Benchmark for fergusonite GdTaO4 (C2/c)

### Net moment
| source | value | notes |
|---|---|---|
| TASK | 1.167 μB/atom | calculated |
| HSEsol | 1.167 μB/atom | calculated |
| PBEsol+SOC | 1.159 μB/atom | calculated |
| EV93 | 1.167 μB/atom | calculated |
| HLE17 | 1.167 μB/atom | calculated |
| PBEsol | 1.167 μB/atom | calculated |
| HSE06 | 1.167 μB/atom | calculated |
| HSE12 | 1.167 μB/atom | calculated |
| r2SCAN | 0 μB/atom | calculated |
| lab | 1.147 μB | saturation moment per atom, powder, saturating magnetisation at 2 K and 9 T |

### Curie-Weiss temperature
| source | value | notes |
|---|---|---|
| r2SCAN | -4.1 K | calculated |
| lab | -2.77 K | fitted from 50 to 300 K, by magnetic susceptibility, on a polycrystal |